How well do first-principles methods describe Pu5Ir3 (I4/mcm)?

Density
- calculated, r2SCAN meta-GGA: 16.64 g/cm³
- lab: 16.64 g/cm³ (W5Si3 type, approximately stoichiometric)
- lab: 17.18 g/cm³ (W5Si3 type, X-ray density)

Volume
- calculated, r2SCAN meta-GGA: 22.42 Å³/atom
- lab: 21.70 Å³/atom (diffraction)